Simulation summary

crystal & space group & case & theory & remark & highest Γ-point phonon frequency [1/cm] & measured \\
\hline
fluorite-type BaBr2 & Fm-3m & - & GGA-PBEsol & without LO-TO splitting & 105 & - \\
BaCdIn3 & I-4m2 & -2% uniaxial strain along [100] & PET-MAD-S 1.6 (machine-learned potential) & without LO-TO splitting & 159 & - \\
trigonal diyttrium triselenide & P-3m1, no. 164 & - & DFT-LDA & without LO-TO splitting & 212 & - \\
orthorhombic YInSc2N4 & Cmmm, no. 65 & - & PET-OMat-S (machine-learned potential) & without LO-TO splitting & 598 & - \\
rhombohedral CoV3Hf2 & R-3m, no. 166 & -2% strain applied along the [11-20] axis & SevenNet-0 (machine-learned potential) & without LO-TO splitting & 247 & - \\
tetragonal Ga2InYN4 & I-4, no. 82 & - & PET-OMat-S (machine-learned potential) & without LO-TO splitting & 593 & - \\
SnGeSi2O8 & Cmm2 & - & r²SCAN & without LO-TO splitting & 896 & - \\
zinc-blende aluminium antimonide & - & -2% strain applied along the [111] axis & GGA-PBEsol & without LO-TO splitting & 318 & unstrained AlSb (F-43m): highest zone-centre phonon = 319 cm⁻¹ (infrared reststrahlen reflectivity) \\
trigonal V3NbTa2C3 & P3m1, no. 156 & - & GGA-PBEsol & without LO-TO splitting & 669 & - \\
Sr2Au3Pb & R-3m & - & r²SCAN & without LO-TO splitting & 137 & - \\
orthorhombic SnGa2MgN4 & Pmm2, no. 25 & - & PET-MAD-S 1.6 (machine-learned potential) & without LO-TO splitting & 703 & - \\
CaYPt2 & P4/mmm & - & PET-OMat-S (machine-learned potential) & without LO-TO splitting & 222 & - \\
Ca5S4Se & C2/m & - & GGA-PBEsol & without LO-TO splitting & 276 & - \\
tetragonal Au3AgTa4Zr4 & I4mm, no. 107 & - & MACE-MPA-0 (machine-learned potential) & without LO-TO splitting & 185 & - \\
monoclinic Ru2SrS4O2 & C2, no. 5 & biaxial ε∥ = +1%, (001) plane & GGA-PBEsol & without LO-TO splitting & 550 & - \\
rhombohedral Al2In5As4P3 & R3m, no. 160 & - & GGA-PBEsol & without LO-TO splitting & 427 & - \\
tetragonal CdMgGe2As4 & I-4, no. 82 & -1% strain applied along the [100] axis & HSE & without LO-TO splitting & 297 & - \\
AuCuAl2O4 & P-6m2 & at 4 GPa & r²SCAN & without LO-TO splitting & 847 & - \\
cubic RbBTiO4 & F-43m, no. 216 & - & PET-OMat-S (machine-learned potential) & without LO-TO splitting & 1022 & - \\
Ti3Pt & Pm-3n & +2% biaxial strain in the (111) plane & DFT-LDA & without LO-TO splitting & 315 & - \\
KAgCl2 & P-4m2 & - & PET-MAD-S 1.6 (machine-learned potential) & doubtful; without LO-TO splitting & 216 & - \\
tetragonal Au4V & I4/mmm, no. 139 & +3% biaxial strain parallel to (001), zero out-of-plane strain & GGA-PBEsol & without LO-TO splitting & 224 & - \\
rhombohedral gallium monosulfide & R-3m, no. 166 & +1.5% shear, axes [11-20] and [0001] & rVV10 & without LO-TO splitting & 343 & GaS (3R rhombohedral R-3m): highest zone-centre phonon = 362 cm⁻¹ (film, Raman) \\
hexagonal PtBaTe & P6_3/mmc, no. 194 & - & GGA-PBEsol & without LO-TO splitting & 143 & - \\